DFT results

compound; space group; system; method; remark; result; lab value
AgInAt4; I-4; -; PET-MAD-S 1.6 (machine-learned potential); without LO-TO splitting; top zone-centre optical mode 159 1/cm; -
Pd2In; Fd-3m; -; r²SCAN; -; calculated bandgap 0.00 eV; -
ZnO; -; -; HSEsol; -; atomic volume 11.6 Å^3/atom; volume 11.90 Å³/atom (293 K, diffraction)
TiCoSi; P-62m; -; r²SCAN; doubtful; "ab-plane electron-phonon resistivity at 300 K 162.7 μΩ-cm; phonon-limited electrical resistivity ρ_c at 300 K 52.56 μΩ-cm; λ_ep 0.395; mean free path l_e of conduction electrons at 300 K 2.185 nm"; -
Mg3Hg2Se5; R3m; -; r²SCAN; -; "volumetric mass density 5.235 g/cm³; average nearest-neighbor distance 2.598 Å; a-axis lattice constant 4.284 Å; cell length c 52.03 Å; average nearest-neighbor distance at the 4-coordinate Mg site 2.588 Å"; -
Al2P2Se5S; Cm; -; r²SCAN+D3(BJ); -; E_f -0.44 eV per atom; -
Li2O; P42/mnm; +3% biaxial strain in the (001) plane; PBEsol; -; relative change in the (001) interplanar spacing -1.115 %; -
Hf2Cu3Ga; R-3m; -; HSE06; -; net spin moment 0.41 μB/atom; -
Sn2PbSi; P-6m2; -1% [0001] uniaxial strain; r²SCAN; -; avg. transverse strain ε_T 0.257 %; -
MnCoSi2; P4/mmm; -; HSE06; -; calculated bandgap 0.00 eV; -
ScIn2AlN4; R-3m; -; PBEsol; -; θ_D from elastic constants 620.8 K; -
omega-phase Nb; -; -; PBEsol; -; "DOS within ~0.2 eV of E_F 0.925 states/eV per atom; mean Fermi speed 4.519 10⁵ m/s"; -
VNi; P2_1/m; +1.6% [010] uniaxial strain; MEAM (force field); -; "strain energy 2.716 meV atom⁻¹; σ_uniaxial (tensile > 0) 4.359 GPa"; -
FeIr7; Fm-3m; -; AM05; not the ground state; E_f -0.01 eV per atom; -
CsNaCdTe2; I-4m2; -; r²SCAN; -; E_f -1.02 eV per atom; -
MgZnTe2; I-42d; +0.5% biaxial strain in the (110) plane; HSE06; -; calculated bandgap 2.64 eV; -